scandium nickel silicide (ScNi4Si4) (P4/mmm) by r²SCAN → magnetic moment per atom 0.00 μ_B/atom
hafnium tungsten nitride (Hf2WN2) (I4/mmm) by r²SCAN → E_f -1.30 eV atom⁻¹
ClO3RbU (P21/m) by r2SCAN+rVV10 → E_f -2.95 eV atom⁻¹
BrFeO3Sr2 (P4/nmm) by r2SCAN+U → theoretical minimum direct band gap 2.89 eV
barite-type BaO4Se by HSE06 → theoretical VBM–CBM gap 6.26 eV
yttrium platinum silicide (Y2Pt3Si) (P-1), compare: mixture by RPBE → RPBE equilibrium volume 19.94 Å³/atom, RPBE formation energy -1.172 eV atom⁻¹
SrPb intermetallic (Cmcm) by PBE → magnetic moment per atom 0.00 μ_B/atom
strontium iron oxide (Sr2Fe2O5) (I4/mmm) by r2SCAN+rVV10 → maximum magnetic moment on an individual atom 3.41 μ_B, saturation magnetic polarisation J_s 0.00 T, energy by which FM order is favored over the best competing order -290.9 meV per magnetic atom [lab value: Sr2Fe2O5 (Pnma): ordered moment 4.5 μB (for Fe, 77 K)]
AsCsTe2Zr2 (P63/mmc), treated as non-magnetic by r²SCAN → bulk modulus B 53 GPa
TiFeNi2 intermetallic (P4/mmm) by r²SCAN → magnetic moment per atom 0.47 μ_B/atom
magnesium indium aluminum sulfide (Mg2InAlS4) (I-42m) by r²SCAN → E_f -1.20 eV atom⁻¹
zinc molybdenum oxide (ZnMoO4) (P63mc) by HSE06 → theoretical minimum direct band gap 6.05 eV [lab value: ZnMoO4 (wolframite, P2/c): band gap 3.22 eV]
palladium platinum selenide (PdPtSe2) (P42/m) by r²SCAN → bulk modulus B 112 GPa
silver manganese fluoride (AgMnF3) (Pmn21) by r2SCAN+U → magnetic moment per atom 0.00 μ_B/atom
CoRh (P4/mmm) by r²SCAN → mean atomic volume 12.7 Å³/atom
cesium silver chromium selenide (Cs2Ag2CrSe4) (Ibam) by r2SCAN+rVV10 → mean atomic volume 28.6 Å³/atom
CaO6Sr2Te (P21/c) by an optimally tuned hybrid with spin-orbit coupling → theoretical VBM–CBM gap 6.43 eV [lab value: band gap 3.75 eV (monoclinic double perovskite, ceramic, UV-vis diffuse reflectance)]
perovskite GaO3Y (Pnma) by r²SCAN → sulfidation energy with H2S -0.35 eV per H₂S
LiMgO4P (Pnma) by r²SCAN → mean atomic volume 10.0 Å³/atom [lab value: volume 10.05 Å³/atom (diffraction)]
manganese titanium ruthenium oxide (Mn2TiRuO6) (P-1) by r2SCAN+U → mean atomic volume 10.9 Å³/atom
magnesium titanium rhodium boride (MgTiRh6B) (F-43m), treated as non-magnetic by r²SCAN → E_f -0.56 eV atom⁻¹
scandium vanadium fluoride (Sc2V3F15) (P2/m) by r2SCAN+U → magnetic moment per atom 0.00 μ_B/atom
Mn2OS (I-42d) by PBE → E_f -1.00 eV atom⁻¹
tin tantalum sulfide (SnTaS3) (Pma2) by r²SCAN → magnetic moment per atom 0.02 μ_B/atom